MnP-type ZrTe [Pnma, No. 62] by rVV10 => atomic volume 25.5 Å³/atom [measured: volume 24.20 Å³/atom (293 K, diffraction)]
orthorhombic Th2SiGe [Pmc21, No. 26] by GGA-PBEsol => Debye temperature derived from elastic moduli 231.4 K
C54 TiGe2, (100)-oriented surface, 4.9 Å thin film by LDA => WF 4.88 eV
trigonal Be2AlNi3 [P-3m1, No. 164] by SevenNet-0 (machine-learned potential) => arithmetic mean of the Voigt and Reuss shear moduli 32.55 GPa, Hill-averaged Young's modulus 92.28 GPa, largest normal-mode wavenumber at the simulation cell's Brillouin-zone center 348.3 cm-1, ΔE_mix vs. Pm-3m BeNi and Pm-3m AlNi 13.52 meV/atom, VRH Poisson's ratio 0.417, longitudinal acoustic velocity (polycrystalline average) 6.127 km/s
L12 FeNi3 [Pm-3m], (111) surface, 6.0 Å film by r²SCAN => computed bandgap 0.00 eV
orthorhombic HfTiCSi [Pmc21, No. 26] by PET-MAD-S 1.6 (machine-learned potential) => arithmetic mean of the Voigt and Reuss shear moduli 116.3 GPa, Hill-averaged Young's modulus 287.6 GPa, VRH Poisson's ratio 0.236, longitudinal acoustic velocity (polycrystalline average) 6.307 km/s, polycrystalline transverse sound velocity 3.708 km/s, Debye temperature derived from elastic moduli 519.4 K
tetragonal MgCu [P4mm, No. 99], neutral copper vacancy (VCu) (13-fold site), calculated in a cell of 24 atoms by GGA-PBE => density of states within about 0.4 eV of the Fermi energy 0.314 states/eV per atom
TiCrBr5Cl, atomically thin sheet by GGA-PBE => magnetic moment per atom 0.50 μB/atom
wurtzite AlN [P63mc], Mg substituting for Al, 1 in 18 by PET-OMat-S (machine-learned potential) => substitution energy 2.56 eV
monoclinic Pb6SeS5 [C2/m, No. 12], lead-site bismuth (BiPb) (site 1 of 2), x_Bi = 16.7% by GGA-PBE => lattice parameter b 12.62 Å, doped-site bond distance d_avg, averaged over the 6 nearest neighbours 2.922 Å, ΔV/V (per-atom volumes) -0.536 %
trigonal Sn3S4Se2 [P-3m1, No. 164], selenium-site phosphorus (PSe), site fraction 1/8 by LDA (remark: doubtful: the moment doesn't fit the electron count, so bands are partly filled on this k-mesh) => net spin magnetic moment per cell 0.778 Bohr magnetons, maximum local spin moment 0.294 Bohr magnetons
rhombohedral BiSbTe3 [R3m, No. 160] by optB86b-vdW (remark: doubtful: it includes the strain energy of another functional's geometry) => E_form -0.17 eV per atom